First-principles data

Q: What does DFT (r2SCAN) give for VZrBa2S6 in Fm-3m, #225?
A: The field gradient Vzz (Ba) is -0.68 ×10²¹ V/m², the field gradient's asymmetry (Ba) is 0.00, the quadrupole coupling size (Ba) is 3.86 MHz and the highest NQR line (Ba) is 1.93 MHz.

Q: What does r2SCAN+SOC give for Zr5MnRu4 in P4/mmm?
A: The magnetic anisotropy constant is -0.081 MJ/m³ and the magnetic anisotropy energy is -0.089 meV per magnetic atom.

Q: What does G₀W₀@r2SCAN give for sulvanite-type NbCu3Se4 (at the r²SCAN equilibrium geometry)?
A: The calculated band gap is 2.32 eV.
In the lab, NbCu3Se4 (P-43m) shows a band gap of 2.14 eV (powder, optical absorption).

Task: estimate the DFT (r2SCAN) result for Ba2IrN2 in I4/mmm.
Answer: field gradient Vzz (Ir) -75.8 ×10²¹ V/m² and field gradient's asymmetry (Ir) 0.00

Task: estimate the DFT (r2SCAN) result for gold-197 Mössbauer spectra of InAu2Tm2 in P4/mbm, #127.
Answer: quadrupole splitting (Au) 2.10 mm/s, field gradient Vzz (Au) 17.7 ×10²¹ V/m² and field gradient's asymmetry (Au) 0.85

Q: What does DFT (r2SCAN) give for Al2GaN3 in Cm, #8 (remark: signs depend on the cell's orientation)?
A: The second-harmonic coefficient (d33) is 0.20 pm/V, the second-harmonic coefficient (d31) is -0.09 pm/V and the second-harmonic coefficient (d12) is -0.06 pm/V.

Task: estimate the DFT (r2SCAN) result for GaZn4Sr2Si3 in P-4m2, #115.
Answer: elastic constant (C12) 39.2 GPa

Q: What does hybrid DFT (HSE06) give for silver at an interstitial site in amorphous lanthanum-silicon-oxygen (18.2 at.% La, 18.2 at.% Si and 63.6 at.% O) (⟨…⟩ over sites) (remark: this method missed its lab check; a learned potential made the glass; often inside a band)?
A: The vertical level above valence band (charge +1 to +2) is -0.43 eV and the vertical level below conduction band (charge +1 to +2) is 6.28 eV.

Q: What does hybrid DFT (HSE06) give for a complex of strontium at the zirconium position and nitrogen at the oxygen position in m-ZrO2 (remark: N_O–Sr_Zr(+5) may not be converged)?
A: The metastable transition level above valence band (+5/+4) is 0.67 eV and the metastable transition level below conduction band (+5/+4) is 4.62 eV.

Task: estimate the r2SCAN+SOC result for MnCuSeS in R3m, #160.
Answer: orbital moments (spins along [423], Cu) 0.007 μB, orbital moments (spins along [423], Mn) 0.004 μB, orbital moments (spins along [423], Se) 0.007 μB, orbital moments (spins along b, Mn) 0.010 μB and orbital moments (spins along b, Se) 0.010 μB

Q: What does DFT (r2SCAN) give for Zn11Au4Ag9 in Cmmm, #65?
A: The field gradient Vzz (Au) is 5.15 ×10²¹ V/m², the field gradient's asymmetry (Au) is 0.48, the quadrupole coupling size (Au) is 68.2 MHz and the highest NQR line (Au) is 35.4 MHz.

Task: estimate the r2SCAN+SOC result for AlRh3Fe2 in Cmmm, #65.
Answer: orbital moments (spins along b, Fe) 0.069 μB and orbital moments (spins along c, Fe) 0.069 μB

Task: estimate the r2SCAN+SOC result for V3Mn3Se8 in R-3m, #166.
Answer: magnetic anisotropy constant 0.55 MJ/m³, magnetic anisotropy energy 0.18 meV per magnetic atom, magnetic anisotropy field 1.8 T, magnetic hardness parameter 1.10 and bound on the energy product 115 kJ/m³

Q: What does DFT (r2SCAN) give for gold-197 Mössbauer spectra of AuRh3La6 in P21/m, #11?
A: The quadrupole splitting (Au) is -1.25 mm/s, the field gradient Vzz (Au) is -11.2 ×10²¹ V/m² and the field gradient's asymmetry (Au) is 0.53.

Task: estimate the r2SCAN+SOC result for Y2FeAl4Ge2 in I4/mmm.
Answer: magnetic anisotropy energy 0.028 meV per magnetic atom

Task: estimate the hybrid DFT (HSE06) result for CoBa2N2 in I4/mmm, #139.
Answer: calculated least direct gap 1.86 eV